Simulation summary

Compound, Symmetry, Case, Method, Result, observed
bcc chromium, -, pressure: 2 GPa, PBEsol, electronic DOS in a window of about ±0.2 eV centered on the Fermi energy 0.683 states/eV per atom; Fermi velocity averaged over the Fermi surface 5.414 10⁵ m/s; isotropic shear modulus μ (Hill approximation) 132.7 GPa; aggregate Young's modulus Y (VRH) 346.0 GPa; C11 545.2 GPa; C12 167.3 GPa, "Cr (Im-3m) at ambient pressure: shear modulus 115 GPa (handbook value), C12 67.8 GPa (single crystal, 300 K); Cr (bcc, Im-3m) at ambient pressure: Young's modulus 279 GPa, C11 339.8 GPa (298 K)"
boron arsenide, P6̄m2, -, r2SCAN+rVV10, V/N 18.5 Å^3/atom, BAs (F-43m): volume 13.63 Å³/atom (diffraction)
AuCu3-type YIn3, Pm-3m, "+1% biaxial strain in the (001) plane, other dimensions held", PBEsol, electron-phonon resistivity at 300 K 13.5 uOhm cm, "unstrained YIn3 (Pm-3m): resistivity 8 μΩ cm (single crystal, 295 K, four-wire resistance)"
Be2C, Fm-3m, -, PET-OMAD-S (machine-learned potential), isotropic shear modulus μ (Hill approximation) 216.5 GPa; aggregate Young's modulus Y (VRH) 473.8 GPa; C11 549.0 GPa; C12 17.43 GPa; C44 188.7 GPa; ν_H 0.094, "Young's modulus 313.81 GPa (293 K), Poisson's ratio 0.1 (ceramic, 298 K, hot pressed, 92% dense, 90-96% pure)"
α-beryllium oxide, -, -1.5% isotropic strain within the (0001) plane, MACE-MPA-0 (machine-learned potential), E_strain 4.918 meV atom⁻¹; half-trace of the in-plane stress tensor (compression negative) -7.691 GPa, -
InAlO₃, R3m, +2.4% isotropic strain within the (0001) plane, PBEsol, V/N 11.2 Å^3/atom, -
SrCaMg4Sb4, C2/m, -, PBEsol, mass density 4.104 g/cm³; nearest-neighbor distance averaged over all atoms 2.931 Å; length of lattice vector a 17.24 Å; unit cell dimension b 4.680 Å; lattice constant c 8.084 Å; lattice parameter β (conventional cell) 118.0 °, -
cadmium telluride, -, +0.5% isotropic strain within the (001) plane, HSE06@PBE, theoretical smallest direct gap 1.391 eV, unstrained CdTe (F-43m): band gap 1.56 eV (bulk)